* Cu2 Ni1 Sn1 (Pmmn): DFT (PBEsol) volume 13.3 Å³ per atom [measured: Cu2 Ni1 Sn1 (Fm-3m): volume = 13.26 Å³/atom (diffraction)]